Computed values

With HSE06, we obtain for Lu9Na5K4O18 in C2/m, No. 12 a calculated bandgap of 5.37 eV.
Calculations on Cd2SrBr6 in Pbcn, No. 60 with rev-vdW-DF2 yield a calculated bandgap of 2.06 eV.
With HSE06, we obtain for ZrNCl in R-3m, No. 166 a calculated bandgap of 2.73 eV. As measured, it has a band gap of 3.0 eV.
With HSE06, we obtain for GaAg9TeS5 in P2_13, No. 198 a calculated bandgap of 1.05 eV.
Calculations on CdNa2Cl4 in Pbam, No. 55 with HSE06 yield a calculated bandgap of 5.15 eV.
With r²SCAN, we obtain for Pd13Ca3Sb2 in I4/mmm, No. 139 a calculated bandgap of 0.00 eV.
With HSE06, we obtain for Na2KBN2 in I4/mmm, No. 139 a calculated bandgap of 3.16 eV.
Calculations on Li11Ta3O12F2 in P1 with HSE06 yield a calculated bandgap of 5.78 eV.
Calculations on Sr3Ge2O7 in I4/mmm, No. 139 with HSE06 yield a calculated bandgap of 3.38 eV.
With r²SCAN, we obtain for Na2SbF5 in P1 a calculated bandgap of 4.72 eV.
With HSE06, we obtain for tetragonal TiPbO3 in P4mm, No. 99 a calculated bandgap of 3.06 eV.
With r²SCAN, we obtain for Na3ScV2O8 in P-3m1 a calculated bandgap of 3.55 eV.
With PBE, we obtain for Re3Mo9Hf4Y2 in P-3m1, No. 164 a calculated bandgap of 0.00 eV.
Calculations on IrLuB4 in Cmmm, No. 65 with r²SCAN yield a calculated bandgap of 0.00 eV.
Calculations on InBiBa2O6 in R-3, No. 148 with HSE06 yield a calculated bandgap of 1.47 eV.
With HSE06, we obtain for Bi2Ca4Se in I-42d, No. 122 a calculated bandgap of 1.39 eV.
With r²SCAN, we obtain for Al2Ga2Er in I4/mmm, No. 139 (remark: 4f levels left out) a calculated bandgap of 0.00 eV.
Calculations on HeZr6Nb4Ge6 in P-31m, No. 162 (treated as non-magnetic) with r²SCAN yield a calculated bandgap of 0.00 eV.
With r²SCAN, we obtain for HoOsIrP2 in P4/nmm (remark: 4f levels left out) a calculated bandgap of 0.00 eV.
Calculations on orthorhombic InAgS2 with HSE06 yield a calculated bandgap of 1.61 eV. In the lab, it shows a band gap of 1.98 eV (300 K, polarized electroreflectance).
Calculations on YRbCs2F6 in Fm-3m, No. 225 with r²SCAN yield a calculated bandgap of 7.22 eV.
Calculations on InMo2Ta7 in Cmcm, No. 63 with r²SCAN+rVV10 yield a calculated bandgap of 0.00 eV.
With r²SCAN, we obtain for Heusler SnVCo2 a calculated bandgap of 0.00 eV.
Calculations on PdLi2 in P6/mmm, No. 191 with r²SCAN yield a calculated bandgap of 0.00 eV.
With r²SCAN, we obtain for YWN3 in R3c a calculated bandgap of 1.89 eV.
Calculations on AlLiO2 in R-3m, No. 166 with GW (G₀W₀@r²SCAN) yield a calculated bandgap of 9.78 eV.
Calculations on GaRhSr in P2_13, No. 198 with r²SCAN+rVV10 yield a calculated bandgap of 0.00 eV.
With HSE06, we obtain for BaAgBi in P63/mmc a calculated bandgap of 0.00 eV.
With HSE06, we obtain for TiGeO3 in R-3 a calculated bandgap of 2.16 eV.
Calculations on CdPbSb2P12 in Pnma with HSE06 yield a calculated bandgap of 1.03 eV.
Calculations on Li2SO4 in I-42d, No. 122 with LDA yield a calculated bandgap of 6.36 eV.
Calculations on BaSiAs2 in I-42d, No. 122 with r²SCAN yield a calculated bandgap of 0.90 eV.